Simulation summary

At the MACE-MPA-0 (machine-learned potential) level, Pb2BiSb3O6S6 (P1) (remark: doubtful: it relaxed to a cell whose proportions differ from the given one's by over 8%) shows a shear modulus (Hill average) of 15.95 GPa, a Young's modulus (Hill average) of 41.10 GPa, a highest zone-centre vibration of the computed cell of 602.9 cm⁻¹, a Poisson's ratio (Hill average) of 0.289, a longitudinal speed of sound in a polycrystal of 3.102 km/s and a transverse speed of sound in a polycrystal of 1.691 km/s.
According to PBE, the rock-salt lead selenide (001) surface (Fm$\bar{3}$m, #225) (18.6 Å thin film) has a mean distance to the nearest neighbour of 2.937 Å, a distance between the film's outermost nuclei of 15.48 Å and a shortest distance between two atoms of 2.896 Å.
According to PBE+D3(BJ), a nanosheet of tetradymite-type Bi$_2$Te$_2$Se (layer count 3) has a cleavage energy of 0.4 J/m².
According to rev-vdW-DF2, Fe$_2$AsI (P4mm, #99) has a density of states within about 0.2 eV of the Fermi level of 0.615 states/eV per atom, a mean Fermi velocity of 2.921 10⁵ m/s, a spin polarisation near the Fermi level of -9.68 % and a largest spin moment on one atom of 2.243 μB.
At the PBE0@PBE level, GaAl$_2$PAs$_2$ (P3m1, #156) shows a calculated smallest direct gap of 2.897 eV.
According to MACE-MPA-0 (machine-learned potential), a nanosheet of GeGaSbTe$_4$ (R3m, #160) (1L nanosheet) (remark: doubtful: it includes the strain energy of another functional's geometry) has a formation energy of -0.2 eV per atom.
At the PBEsol+U level, rhenium substituting for niobium (ReNb) in sulvanite-type copper niobium selenide (1/4 substitution) shows a net spin moment of the cell of 1.998 μB and a largest spin moment on one atom of 1.135 μB.
At the PBEsol level, the (11-20) surface of Ca2NI (R-3m) (5.6 Å film) shows an ionization energy of 3.2 eV.
According to r2SCAN, the alpha-NaFeO2-type potassium bismuth sulfide (10$\bar{1}$0) surface (10.8 Å thin film) has a surface energy of 0.6 J/m².
According to PBEsol, the CsCl-type FeCo (110) surface (7.9 Å thin film) has a surface energy of 2.6 J/m².
According to LDA, a nanosheet of GeAsSe (Pnna, #52) (1L nanosheet) has a formation energy of -0.1 eV per atom.
At the PBEsol level, vacancy-ordered double perovskite cesium hexachlorostannate shows a volume of 31 Å³ per atom. In the lab, it shows a volume of 30.77 Å³/atom (diffraction).
According to PBEsol, the TiCu$_2$Al (110) surface (P4mm, #99) (10.3 Å thin film) has a density of states within about 0.2 eV of the Fermi level of 0.752 states/eV per atom.
At the LDA level, the ordered In$_{0.4}$Ga$_{0.2}$Al$_{0.4}$As (010) surface (Cm, #8) (4.1 Å thin film) shows an electron affinity of 3.7 eV.
According to LDA, Fe substituting for Mo in WMoTe4 (P-6m2) (1 in 4) has a net spin moment of the cell of 2 μB and a largest spin moment on one atom of 1.996 μB.
According to PBEsol, ilmenite-type ZnSnO3 (R-3) has a formation energy of -1.6 eV per atom.
At the PBE level, the epsilon-titanium hydride (101) surface (I4/mmm, #139) (7.6 Å thin film) (remark: doubtful: it includes the strain energy of another functional's geometry) shows a surface energy of 1.2 J/m².
According to PBE, TiSiO$_4$ (titanium orthosilicate) (Cmmm, #65) has a formation energy of -2.8 eV per atom.
At the PBEsol level, FePd (iron palladium) (R$\bar{3}$m, #166) shows a density of states within about 0.2 eV of the Fermi level of 0.851 states/eV per atom, a mean Fermi velocity of 3.923 10⁵ m/s, a spin polarisation near the Fermi level of -66.84 % and a largest spin moment on one atom of 2.924 μB. Measurements on FePd (CuAu (L1_0) type, ordered, P4/mmm) find an ordered moment of 2.9 μB (for Fe, extrapolated to 0 K, neutron diffraction and magnetization).
At the r2SCAN level, a (110)-cut slab of MoNiSi (about 10 Å thick, orientation given in the ordered crystal's axes, with vanadium in place of the outermost molybdenum) shows a magnetic moment of 0.5 μB per atom.
According to PBEsol, a (110) slab of orthorhombic tridymite (silica) (C222$_1$, #20) (13.2 Å thin film) has an ionization energy of 6.6 eV. As measured, SiO2 (amorphous) has an ionisation energy of 9.4 eV.
According to PBE, the ordered Ga$_{0.6}$Al$_{0.4}$P$_{0.2}$As$_{0.8}$ (11$\bar{2}$0) surface (R3m, #160) (8.1 Å thin film) has a mean distance to the nearest neighbour of 2.432 Å, a distance between the film's outermost nuclei of 6.630 Å and a shortest distance between two atoms of 2.340 Å.
At the PET-MAD-S 1.6 (machine-learned potential) level, a neutral tantalum antisite on the niobium site (TaNb) in TaNbC (C2/m, #12) (biaxially strained by +1.5% in the (11$\bar{2}$0) plane, supercell of 24 atoms, pure-element chemical potentials) shows a formation energy of -0.1 eV.
According to LDA (VWN), 4H-cadmium iodide has a calculated smallest direct gap of 2.111 eV. Experiment gives CdI2 (P63mc) a smallest direct gap of 3.8 eV (at an unstated temperature, by optical reflectivity, on a single crystal).